{"formula": "Ru₂GaAl", "sg": "P4/mmm", "case": "(110) face, 4.2 Å film", "xc": "PBEsol", "work function [eV]": 4.7}
{"formula": "TaNbP2", "sg": "Imm2", "case": "(010) surface, 5.0 Å film", "xc": "PBE", "work function [eV]": 4.7}
{"formula": "MoSiC₂", "sg": "P3m1", "case": "(112̄0) face, 9.4 Å film", "xc": "r2SCAN", "work function [eV]": 4.5}
{"formula": "LaIrSi₃", "sg": "I4mm", "case": "(100) face, 6.4 Å film", "xc": "PBEsol", "work function [eV]": 4.1}
{"formula": "VMoN₂", "sg": "P6̄m2", "case": "(112̄0) face, 7.1 Å film", "xc": "PBEsol", "work function [eV]": 4.3}
{"formula": "NiSi", "case": "(100) film, about 8 Å thick", "xc": "LDA", "work function [eV]": 5.1}
{"formula": "InSn", "sg": "Cmme", "case": "(010) face, 6.9 Å film", "xc": "PBE", "work function [eV]": 3.9}
{"formula": "rutile-type PdF2", "sg": "P42/mnm", "case": "(001) surface, 5.2 Å film", "xc": "PBE", "work function [eV]": 5.7}
{"formula": "FeSi-type PtGa", "case": "(110) face, 10.4 Å film", "xc": "PBE", "work function [eV]": 4.7}
{"formula": "α-Ti", "sg": "P6₃/mmc", "case": "(0001) face, 20.9 Å film", "xc": "r2SCAN", "work function [eV]": 4.5, "observed": "work function 4.45 eV (hcp, (0001) face)"}
{"formula": "AgSe", "sg": "F4̄3m", "case": "(110) face, 6.3 Å film", "xc": "revPBE+D3(BJ)", "work function [eV]": 5.7}
{"formula": "PbO-type FeTe", "case": "sheet, 2 layers", "xc": "LDA", "work function [eV]": 4.4, "observed": "FeTe (P4/nmm): work function 4.43 eV (film, 10 layers, (001) face, UPS)"}